First-principles data

At the EDIP (force field) level, 2H-silicon carbide (-2.25% biaxial strain parallel to (10-10)) (remark: without LO-TO splitting) shows a highest Γ-point phonon frequency of 1109 cm-1. In experiments on unstrained SiC (3C (zinc blende), F-43m), the highest zone-centre phonon is 797.5 cm⁻¹ (292 K, FTIR reflectance).
According to PET-OMAD-S (machine-learned potential), Nb4CN3 in P4/mmm (remark: without LO-TO splitting) has a highest Γ-point phonon frequency of 643 cm-1.
According to PBEsol, L12 YIn3 (remark: without LO-TO splitting) has a highest Γ-point phonon frequency of 166 cm-1.
According to LDA, AlB2-type yttrium diboride (remark: without LO-TO splitting) has a highest Γ-point phonon frequency of 634 cm-1.
At the PBEsol level, L12 Pt3Sn in Pm-3m (at 6 GPa) (remark: without LO-TO splitting) shows a highest Γ-point phonon frequency of 188 cm-1.
According to r2SCAN, CdO in Fm-3m (+1.5% biaxial strain in the (111) plane) (remark: without LO-TO splitting) has a highest Γ-point phonon frequency of 254 cm-1. When unstrained CdO (rocksalt, Fm-3m) is measured, the highest zone-centre phonon is 262 cm⁻¹ (infrared measurements).
According to PBEsol, rocksalt scandium nitride (remark: without LO-TO splitting) has a highest Γ-point phonon frequency of 305 cm-1. In experiments on ScN (Fm-3m), the highest zone-centre phonon is 340.7 cm⁻¹ (film, spectroscopic ellipsometry).
According to LDA, gamma titanium aluminide (remark: without LO-TO splitting) has a highest Γ-point phonon frequency of 321 cm-1.
At the PET-OMAD-S (machine-learned potential) level, Cd3HgS4 in P-4m2 (remark: without LO-TO splitting) shows a highest Γ-point phonon frequency of 282 cm-1.
According to PBEsol, YPt2Sn in Fm-3m (remark: without LO-TO splitting) has a highest Γ-point phonon frequency of 175 cm-1.
According to GFN1-xTB (tight binding), beta-tin in I41/amd (+0.8% biaxial strain parallel to (001)) (remark: without LO-TO splitting) has a highest Γ-point phonon frequency of 200 cm-1. Experiment gives unstrained Sn (β-Sn, I41/amd) a highest zone-centre phonon of 132.5 cm⁻¹ (Γ5 mode, neutron scattering).
According to PBEsol, 3R-cuprous aluminate (-3% biaxial strain parallel to (0001)) (remark: without LO-TO splitting) has a highest Γ-point phonon frequency of 772 cm-1. Experimentally, unstrained CuAlO2 (delafossite 3R, R-3m) has a highest zone-centre phonon of 773 cm⁻¹ (powder, 300 K, Raman spectroscopy).
At the LDA level, L12 HfAl3 in Pm-3m (remark: without LO-TO splitting) shows a highest Γ-point phonon frequency of 324 cm-1.
At the PBEsol level, rhombohedral aluminium fluoride (remark: without LO-TO splitting) shows a highest Γ-point phonon frequency of 689 cm-1.
At the PBEsol level, InAl3As4 in P-43m (remark: without LO-TO splitting) shows a highest Γ-point phonon frequency of 361 cm-1.
At the PBEsol level, Pd2AuAgSn in P3m1 (remark: without LO-TO splitting) shows a highest Γ-point phonon frequency of 201 cm-1.
According to PBEsol, KLuS2 (potassium lutetium sulfide) in R-3m (remark: without LO-TO splitting) has a highest Γ-point phonon frequency of 281 cm-1. In the lab, it shows a highest zone-centre phonon of 287 cm⁻¹ (single crystal, 300 K, Raman).
According to PBE+D3(BJ), AgIn in P-6m2 (remark: without LO-TO splitting) has a highest Γ-point phonon frequency of 162 cm-1.
At the PET-OMAD-S (machine-learned potential) level, GaYN2 in P-4m2 (remark: without LO-TO splitting) shows a highest Γ-point phonon frequency of 591 cm-1.
At the PET-OMAD-S (machine-learned potential) level, cooperite (platinum(II) sulfide) (under an applied pressure of 7.5 GPa) (remark: without LO-TO splitting) shows a highest Γ-point phonon frequency of 496 cm-1.
According to PBEsol, rocksalt silver bromide (under an applied pressure of 4 GPa) (remark: without LO-TO splitting) has a highest Γ-point phonon frequency of 110 cm-1. Experiment gives AgBr (Fm-3m) at ambient pressure a highest zone-centre phonon of 79 cm⁻¹ (290 K, far-infrared reflection).
At the SevenNet-0 (machine-learned potential) level, LiBaAs in P-6m2 (remark: without LO-TO splitting) shows a highest Γ-point phonon frequency of 301 cm-1.
At the PET-OMAD-S (machine-learned potential) level, alpha-cesium chloride (under an applied pressure of 1.5 GPa) (remark: without LO-TO splitting) shows a highest Γ-point phonon frequency of 112 cm-1. When CsCl (Pm-3m) is measured, the highest zone-centre phonon is 101 cm⁻¹ (film, far-infrared transmission).
At the PBEsol level, antiperovskite Sr3NSb in Pm-3m (remark: without LO-TO splitting) shows a highest Γ-point phonon frequency of 239 cm-1.
According to PBEsol, beta1-Cu3Al in Fm-3m (+1.6% biaxial strain in the (001) plane) (remark: without LO-TO splitting) has a highest Γ-point phonon frequency of 298 cm-1.
According to PBE, ScH2 (scandium dihydride) in Fm-3m (at the lattice parameters of LuH2) (remark: without LO-TO splitting) has a highest Γ-point phonon frequency of 1024 cm-1.
According to PBEsol, TaPd2 in Immm (remark: without LO-TO splitting) has a highest Γ-point phonon frequency of 208 cm-1.
At the PBEsol level, TaIrNiAl in P4mm (remark: without LO-TO splitting) shows a highest Γ-point phonon frequency of 341 cm-1.
According to PET-MAD-S 1.6 (machine-learned potential), Ta2AsP in P-6m2 (remark: without LO-TO splitting) has a highest Γ-point phonon frequency of 388 cm-1.
According to PBEsol, antifluorite sodium selenide (remark: without LO-TO splitting) has a highest Γ-point phonon frequency of 175 cm-1.
According to PBEsol, fluorite-type LuH2 in Fm-3m (remark: without LO-TO splitting) has a highest Γ-point phonon frequency of 1206 cm-1. In the lab, it shows a highest zone-centre phonon of 1200 cm⁻¹ (powder, Raman spectroscopy).
At the PBEsol level, Na2HgO2 in I4/mmm (under an applied pressure of 5 GPa) (remark: without LO-TO splitting) shows a highest Γ-point phonon frequency of 647 cm-1.